{"compound": "cubic Gd3Au6Al2", "space_group": "Im-3m", "method": "PBE+U", "lattice parameter along the a axis [Å]": 9.906}
{"compound": "hexagonal V2NbN3", "space_group": "P-6m2", "system": "using the Ta2NbN3 cell parameters", "method": "DFT-LDA", "remark": "doubtful", "electronic DOS in a window of about ±0.2 eV centered on the Fermi energy [states/eV per atom]": 0.181}
{"compound": "orthorhombic LaYHf2O7", "space_group": "Imma", "method": "DFT (PBEsol)", "formation energy per atom [eV per atom]": -3.7}
{"compound": "Ni2Cu3", "space_group": "C2/m", "system": "-4.5% biaxial strain in the (001) plane", "method": "EAM (force field)", "strain energy E_s [meV per atom]": 37.81, "mean in-plane stress (negative in compression) [GPa]": -12.27}
{"compound": "trigonal FeCo4Ni3", "space_group": "P3m1", "system": "shear strain of +1.8% between the [11-20] and [1-100] directions", "method": "DFT (PBEsol)", "total magnetic moment per atom [μ_B/atom]": 1.3}
{"compound": "tetragonal CuCo4Ni3", "space_group": "P-4m2", "method": "WC", "total magnetic moment per atom [μ_B/atom]": 1.0}
{"compound": "cubic GeC7", "space_group": "P-43m", "method": "r2SCAN meta-GGA", "directional harmonic mean hole mass ⟨1/m_h*⟩⁻¹ [m_0]": 0.331}
{"compound": "trigonal Ga2AlP3", "space_group": "P3m1", "method": "PET-OMAD-S+D3(BJ) (machine-learned potential)", "C44 [GPa]": 38.24}
{"compound": "monoclinic Ba4HfSnO8", "space_group": "C2/m", "method": "WC", "volume per atom [A^3/atom]": 16}
{"compound": "tetragonal GeSi3O8", "space_group": "P-4", "method": "rigid-ion Morse (force field)", "remark": "doubtful", "volume per atom [A^3/atom]": 18}
{"compound": "TaBiV2O10", "space_group": "Pm", "system": "at 4 GPa", "method": "DFT (PBE)", "lattice parameter along the a axis [Å]": 3.932, "cell length b [Å]": 3.799, "lattice parameter c [Å]": 12.73, "mass density [g/cm³]": 5.690, "average nearest-neighbor distance [Å]": 1.828, "distance from bismuth to the closest atom in its first coordination shell [Å]": 2.037}
{"compound": "LiSbSe2", "system": "nanosheet, biaxially strained in plane by +2%", "method": "DFT-LDA", "CBM depth below vacuum [eV]": 5.1}
{"compound": "RbOs2O6", "space_group": "Fd-3m", "system": "+3% biaxial strain in the (001) plane", "method": "PET-OMat-S (machine-learned potential)", "strain energy E_s [meV per atom]": 17.71, "mean in-plane stress (negative in compression) [GPa]": 5.993}
{"compound": "CuBiBr2I2", "space_group": "P2/m", "system": "at 1.5 GPa", "method": "PBE+D3(BJ)", "lattice parameter along the a axis [Å]": 6.295, "cell length b [Å]": 4.020, "lattice parameter c [Å]": 7.098, "mass density [g/cm³]": 6.351, "average nearest-neighbor distance [Å]": 2.821}
{"compound": "TaSi4C5", "space_group": "R3m", "method": "PET-OMAD-S (machine-learned potential)", "compression modulus [GPa]": 209}
{"compound": "Pb2CdCl6", "space_group": "P3m1", "method": "rev-vdW-DF2", "G_H [GPa]": 7.63, "Young's modulus (Voigt–Reuss–Hill average) [GPa]": 20.18, "C11 [GPa]": 36.15, "C12 [GPa]": 20.63, "C13 [GPa]": 12.84}
{"compound": "monoclinic TaNbN2", "space_group": "C2/m", "method": "revPBE", "electronic DOS in a window of about ±0.2 eV centered on the Fermi energy [states/eV per atom]": 0.184}
{"compound": "BiSbTe3", "space_group": "Cm", "system": "Cm order with 41% unlike pairs", "method": "PET-OMat-S+D3(BJ) (machine-learned potential)", "G_H [GPa]": 16.66, "Young's modulus (Voigt–Reuss–Hill average) [GPa]": 43.32, "Poisson's ratio ν_H in the Hill approximation": 0.300}
{"compound": "C15 CaNi2", "space_group": "Fd-3m", "method": "DFT-LDA", "electronic DOS in a window of about ±0.2 eV centered on the Fermi energy [states/eV per atom]": 0.924}
{"compound": "WMoSe4", "system": "nanosheet", "method": "DFT (PBEsol)", "lattice parameter along the a axis [Å]": 3.271, "cell length b [Å]": 5.667, "average nearest-neighbor distance [Å]": 2.520, "z_max − z_min of the atomic positions [Å]": 3.339}
{"compound": "tetragonal SnSiGe2", "space_group": "I-42d", "system": "ε_[001] = +2%, uniaxial", "method": "PET-MAD-S 1.6 (machine-learned potential)", "strain energy E_s [meV per atom]": 2.093, "uniaxial stress σ (positive in tension) [GPa]": 1.380}
{"compound": "La2Si2O7", "space_group": "Fd-3m", "system": "-2.4% uniaxial strain along [001]", "measured": "unstrained La2Si2O7 (P-1): volume 13.17 Å³/atom (diffraction)", "method": "r²SCAN+rVV10", "volume per atom [A^3/atom]": 11}
{"compound": "monoclinic Cd4SSeTe2", "space_group": "Pm", "system": "+1.2% (001) biaxial strain", "method": "optB88-vdW", "calculated band gap [eV]": 0.0}
{"compound": "Ga2S3", "space_group": "R-3c", "method": "DFT (PBEsol)", "directional harmonic mean hole mass ⟨1/m_h*⟩⁻¹ [m_0]": 0.550}